Simulation summary

Compound	Space group	Case	Functional	Remark	Result	measured
In2GeO	I-42d, no. 122	-	PBEsol	-	atomic volume 21.6 Å^3/atom	-
ScInN	R-3m	-	PBEsol	without LO-TO splitting	highest Γ-point phonon frequency 593 1/cm	-
ReFeB2	Amm2, no. 38	on the lattice of MnFeB2	r2SCAN	-	mean nearest-neighbor separation 1.962 Å; average Re-site bond length (7 nearest neighbors) 2.193 Å	-
Ba2Rh2Si3Ge3	C2, no. 5	-1.5% uniaxial strain along [001]	BEEF-vdW	-	atomic volume 20.7 Å^3/atom	-
MgZn4Te4S	I-4, no. 82	-	PBEsol	-	Debye temperature from elastic constants 229.9 K	-
Hf3Ga5	Pmmm, no. 47	-	r²SCAN+SOC	-	ΔH_f -0.47 eV atom⁻¹	-
ScHfPtPd	F-43m, no. 216	-	TM	-	density of states within about 0.2 eV of the Fermi energy 0.812 states/eV per atom; mean Fermi speed 4.908 10⁵ m/s	-
MgCu2SiSSe3	Cm	-	LDA	-	computed minimum direct band gap 1.062 eV	-
ScAl5N6	P3m1	-	PBEsol	-	G_Hill 87.24 GPa; E_VRH 226.6 GPa; elastic stiffness coefficient c11 335.8 GPa; elastic stiffness coefficient c12 124.9 GPa; elastic stiffness coefficient c13 114.2 GPa	-
Na2AgTlCl6	R3, no. 146	-	HISS	doubtful	orientationally averaged effective hole mass (harmonic average) 1.308 m_0	-
Ba2InO3Br	P4/nmm, no. 129	+2% biaxial strain in the (001) plane	r2SCAN	-	lattice strain perpendicular to the (001) planes -2.052 %	-
Sc2ZrCo3	P4/mmm, no. 123	-	r2SCAN	-	computed E_g 0.00 eV	-
CdHgSe2	R3m, no. 160	-	LDA	-	atomic volume 27.8 Å^3/atom	-
IrAg2CuAl4	P3m1, no. 156	+1.6% uniaxial strain along [11-20], other dimensions held	r2SCAN	-	frequency of the lowest Γ-point optical mode (negative values denote imaginary frequencies) 37.71 1/cm	-
CsSrInCl6	P312, no. 149	-	LC-ωPBE+SOC	-	computed minimum direct band gap 10.80 eV	-
YMoC2	P63/mmc, no. 194	-	PET-MAD-S 1.6 (machine-learned potential)	-	elastic stiffness coefficient c44 149.6 GPa; Poisson's ratio ν_H in the Hill approximation 0.233; longitudinal sound velocity v_l (polycrystalline) 7.537 km s⁻¹; S-wave velocity of the polycrystalline material 4.447 km s⁻¹; Debye temperature from elastic constants 632.5 K	-
BaSnF6	R-3m, no. 166	-2% uniaxial strain along [11-20]	r2SCAN	-	strain energy per atom 1.449 meV/atom; σ (uniaxial, tension positive) -1.549 GPa	-
Zr2VC3	I4/mmm, no. 139	-	r²SCAN+rVV10	-	atomic volume 11.7 Å^3/atom	-
WCrO4	Immm	-	r2SCAN	-	magnetic moment 0.00 Bohr magnetons per atom	-
La4Hg3Ga	R-3m	-	WC	-	density of states within about 0.2 eV of the Fermi energy 1.406 states/eV per atom	-
InGa5P6	R3, no. 146	-	r2SCAN	-	computed minimum direct band gap 1.617 eV	-
CuInAl3GaO8	R3m, no. 160	-	SevenNet-0 (machine-learned potential)	-	frequency of the lowest Γ-point optical mode (negative values denote imaginary frequencies) 96.66 1/cm	-
Mn3Si	Pm-3n, no. 223	-	HSE06	doubtful	atomic volume 15.4 Å^3/atom	Mn3Si (Fm-3m): volume = 11.67 Å³/atom (diffraction)
CdAl2O4	P-42m, no. 111	-	PBEsol	-	direction-averaged n(0) 1.823	-